Calculated properties

Formula  Symmetry  System  Functional  Remark  Result  experiment
Ca₂Pd₂Bi(010) surface  #15  11.3 Å film  MS-PBEl  -  workfunction 3.41 eV  -
ordered WSe₀.₅Te₁.₅  -  Cl(Te) (site 1 of 3) in a sheet, 1 in 18  r2SCAN  -  calculated maximum gap around the Fermi energy 1.044 eV; calculated E_LUMO − E_HOMO 0.000 eV  -
boron phosphide  #136  -  mBJ  -  calculated E_gap 1.36 eV  BP (F-43m): band gap 2.0 eV (300 K)
potassium trifluoroargentate(II)  #62  (001) surface, 12.0 Å film  PBEsol  doubtful: the cells may differ in a second way, such as a distortion that only some of them made, so their differences needn't come from the stated change  workfunction 6.07 eV  -
BaPdSn  #198  -  PBEsol  -  length of lattice vector a 7.078 Å; crystal density 6.788 g/cm3; nearest-neighbor distance averaged over all atoms 2.809 Å; minimum interatomic distance 2.570 Å  -
AlB₃PSbAs₂  #8  -  HSE06  doubtful  calculated E_gap 0.22 eV  -
monoclinic indium vanadate  #12  C(O) (site 4 of 5), 1 in 16  r2SCAN  -  substitution energy E_sub 7.35 eV  -
PdAu₂In₃Sn  #2  -  PET-OMAD-S (machine-learned potential)  doubtful: the cell and its end members may not have kept one structure  energy relative to the composition-weighted average of PdAu₂Sn₄ and PdAu₂In₄ in their C2/m forms -1.816 meV atom⁻¹  -
HfTaC2  R-3m  neutral Hf vacancy, 28-atom cell, from the pure elements  LDA  doubtful: it includes the strain energy of another functional's geometry  defect formation energy 7.09 eV  -
Ti₄Nb₃(110) surface  #139  6.9 Å film  r2SCAN  -  nearest-neighbor distance averaged over all atoms 2.702 Å; film thickness (nucleus to nucleus) 4.545 Å; minimum interatomic distance 2.662 Å  -
Nb₂AlSb₃  #115  Bi(Sb) (8-fold site), 1 in 24  PBEsol  -  density of electronic states g(E) within roughly 0.4 eV on either side of the Fermi level 0.292 states/eV per atom  -
MnPt₃Ni₈  #10  Vac(Pt)× (next to 12 Ni), 24-atom cell  PBEsol  -  density of electronic states g(E) within roughly 0.4 eV on either side of the Fermi level 1.473 states/eV per atom; spin polarisation of the electronic states near the Fermi level -35.68 %; M_tot per cell 17.78 μB; maximum local spin moment 3.181 μB  -
Cu₄Al₃  #160  -  PET-OMat-S (machine-learned potential)  -  bulk elastic modulus 113 GPa  -
YPd₂Au₈  -  film with its surfaces parallel to the (100) planes, about 7 Å thick (on the ordered crystal's own axes)  HSE06  doubtful  density of electronic states g(E) within roughly 0.2 eV on either side of the Fermi level 0.302 states/eV per atom  -
YbNi₂P₂(100) surface  #139  11.5 Å film  r2SCAN+rVV10  -  E_surf 1.83 J/m2  -
SrAu₂Cu(101̄0) surface  #166  6.4 Å film  r2SCAN  -  E_surf 1.02 J/m2  -